Calculated properties

With r²SCAN, we obtain for Rb3AgO in Pm-3m a volume of 35 Å^3/atom.
Calculations on LiLu2Pt3 in P63/mmc with r²SCAN yield a volume of 17 Å^3/atom.
In the lab, Sr2In2O5 (Ima2) shows a volume of 15.46 Å³/atom (diffraction). With GGA-PBE, we obtain for brownmillerite Sr2In2O5 in Ima2 a volume of 16 Å^3/atom.
With r²SCAN, we obtain for LiZnBO3 in Cc a volume of 10 Å^3/atom.
With r2SCAN+rVV10, we obtain for BaCaSn in Pnma a volume of 38 Å^3/atom.
With r²SCAN, we obtain for KNiAs in Pnma a volume of 25 Å^3/atom.
Calculations on CsOsTeO6 in P-4m2 with r2SCAN+rVV10 yield a volume of 15 Å^3/atom.
Measurements on CoV2O6 (P-1) find a volume of 11.04 Å³/atom (diffraction). With r²SCAN, we obtain for CoV2O6 in C2 a volume of 22 Å^3/atom.
Calculations on CaNi2Ga in P63/mmc with r2SCAN+rVV10 yield a volume of 18 Å^3/atom.
With HSEsol, we obtain for Cs2PbF6 in Fm-3m a volume of 22 Å^3/atom.
In experiments on Ta2Se (P4/nmm), the volume is 18.67 Å³/atom (diffraction). With optB86b-vdW, we obtain for Ta2Se in P4/nmm a volume of 19 Å^3/atom.
Calculations on ScWRe2B2 in P-62m (without spin polarization) with r²SCAN yield a volume of 12 Å^3/atom.
Calculations on Ta5C4 in P-3m1 with r2SCAN+rVV10 yield a volume of 12 Å^3/atom.
Experimentally, ZrOS (P213) has a volume of 15.40 Å³/atom (diffraction). Calculations on ZrOS in P3m1 with HSE06+D3 yield a volume of 16 Å^3/atom.
Calculations on PbHgF4 in Pmc21 with optB86b-vdW yield a volume of 15 Å^3/atom.
In experiments on LiBF4 (P3121), the volume is 12.67 Å³/atom (200 K, diffraction). With r²SCAN, we obtain for LiBF4 in Cmcm a volume of 10 Å^3/atom.
Calculations on FeWF6 in P-1 with r2SCAN+U yield a volume of 14 Å^3/atom.
Calculations on K2FeH5 in Cm with r²SCAN yield a volume of 14 Å^3/atom.
In experiments on KBF4 (Pnma), the volume is 13.97 Å³/atom (diffraction). With r²SCAN, we obtain for KBF4 in R3m a volume of 14 Å^3/atom.
With r²SCAN, we obtain for Cr3Mn5As8 in C2/m a volume of 17 Å^3/atom.
With r2SCAN+rVV10, we obtain for MgNi2Bi4 in Cmcm a volume of 24 Å^3/atom.
Calculations on KCoS2 in C2/c with r2SCAN+rVV10 yield a volume of 23 Å^3/atom.
With r²SCAN, we obtain for Cs6I5 in C2/m a volume of 64 Å^3/atom.
With r²SCAN, we obtain for ScAlSi in I4/mmm a volume of 17 Å^3/atom.